Calculated properties

When ZrCuCaLiF8 (I-4, No. 82) is calculated with HSE06, the formation energy is -3.37 eV/atom.
When MnO (P63/mmc) is calculated with r2SCAN, the formation energy is -1.87 eV/atom. Experiment gives MnO (Fm-3m) a formation enthalpy of -385.2 kJ/mol, or -1.996 eV/atom (powder, tabulated thermochemical value).